compound & symmetry & system & theory & remark & result & measured \\
\hline
Mn$_{3}$Ir & Pm-3n & - & HSE06 hybrid DFT & not the ground state & formation energy 0.02 eV/atom & - \\
BaPdBiO$_{6}$ & P312 & - & r2SCAN meta-GGA & - & lowest optical phonon at the zone centre (negative if imaginary) 88.52 cm⁻¹ & - \\
MoIr & P4/mmm & - & MS2 & - & volume 14.5 Å³/atom & MoIr (Pmma): volume = 14.64 Å³/atom (diffraction) \\
KInO$_{2}$ & P6$_{3}$/mmc & - & r2SCAN+D4 & - & formation energy -1.85 eV/atom & - \\
Mg$_{5}$NbO$_{6}$ & C2/m & - & MACE-MPA-0 (machine-learned potential) & - & volume 10.2 Å³/atom & - \\
B2 NiAl & Pm-3m & +1.5% shear, axes [110] and [001] & EAM (force field) & without LO-TO splitting & highest zone-center phonon frequency 333 cm-1 & - \\
HfV$_{2}$B$_{6}$ & P6/mmm & - & MACE-MPA-0 (machine-learned potential) & without LO-TO splitting & highest zone-center phonon frequency 999 cm-1 & - \\
AgGa$_{4}$AlTe$_{8}$ & P-42m & - & HSE06 hybrid DFT & without LO-TO splitting & highest zone-center phonon frequency 318 cm-1 & - \\
wolframite-type MgWO$_{4}$ & - & - & r2SCANh & - & theoretical smallest direct gap 4.772 eV & band gap = 4.95 eV (77 K, excitation threshold of thermally stimulated luminescence) \\
HfZrNi$_{4}$B$_{4}$ & Cmmm & - & GGA-PBEsol & - & lowest optical phonon at the zone centre (negative if imaginary) 147.1 cm⁻¹ & - \\
Fe$_{2}$Pd & Cmmm & - & GGA-PBEsol & without LO-TO splitting & highest zone-center phonon frequency 275 cm-1 & - \\
MoPd$_{2}$ & Cmcm & - & r2SCAN meta-GGA & - & formation energy -0.09 eV/atom & - \\
MgZnSi$_{2}$O$_{6}$ & I222 & - & r2SCAN meta-GGA & - & mean electronic relative permittivity 2.427; long-wavelength refractive index (mean over directions) 1.558 & - \\
MoAlB$_{4}$ & P6/mmm & uniaxial strain ε = -2.4% along [1-100] & OFR2 & - & theoretical band gap 0.00 eV & - \\
La$_{2}$Pt$_{2}$IBr & C2/m & - & DFT-LDA & doubtful & mean electron effective mass 1.38 m_e & - \\
Rh$_{5}$Pb & R32 & - & PBEsol+SOC & - & density of states within about 0.2 eV of the Fermi level 1.677 states/eV per atom & - \\